Simulation summary

crystal; space group; theory; bulk modulus K [GPa]; experiment
CsK3Cl4; Im-3m; PBE; 17; -
PtZnSn2; P-3m1; PET-MAD-S 1.6 (machine-learned potential); 74; -
rhombohedral BrCl4Na4Tl; R-3m; PET-OMAD-S (machine-learned potential); 23; -
rock salt indium monotelluride; -; PET-MAD-S 1.6 (machine-learned potential); 40; bulk modulus 69.7 GPa (6-coordinate)
zircon-type ScAsO4; I41/amd; MACE-MPA-0 (machine-learned potential); 140; -
trigonal C4Si3Ta; P3m1; PBEsol; 216; -
ScInN2; P4/mmm; PBEsol; 195; -
cubic Pb3SnTe4; Pm-3m; MACE-MPA-0 (machine-learned potential); 38; -
hexagonal CsF4V; P-62m; PET-OMat-S (machine-learned potential); 27; -
tetragonal AgTh2; I4/mcm; PET-MAD-S 1.6 (machine-learned potential); 72; -
LiAsSe2; C2/m; PET-MAD-S 1.6 (machine-learned potential); 22; -
tetragonal CoFeNi; I4mm; PBEsol; 210; CoFeNi (alloy, Fm-3m): bulk modulus 177 GPa (from single-crystal sound velocities)
hexagonal Al5BN6; P-62m; rev-vdW-DF2; 103; -
monoclinic ordered InAl2.5Ga0.5NAs3; Cm; PET-OMAD-S (machine-learned potential); 77; -
SnSi7C8; F-43m; LDA; 216; -
cubic ordered LiGaSi0.25Ge0.75; P-43m; PET-OMat-S (machine-learned potential); 55; -
Cd5HgS3TeSe2; Pm; PET-OMAD-S+D3(BJ) (machine-learned potential); 57; -
tetragonal Cd3CuTh8; P422; PBEsol; 75; -
GeSiO4; C2221; LDA; 21; -
trigonal Ag2CuIn; P3m1; PBEsol; 100; -
cubic ordered CdSe0.75S0.25; Pm-3m; PBE; 64; -
cubic Bi4Pt4ScY3; P-43m; PBEsol; 102; -
trigonal As3Ga2In4P3; P3m1; PET-MAD-S 1.6+D3(BJ) (machine-learned potential); 65; -
orthorhombic ordered WGe0.5Si1.5; Amm2; SevenNet-l3i5 (machine-learned potential); 223; -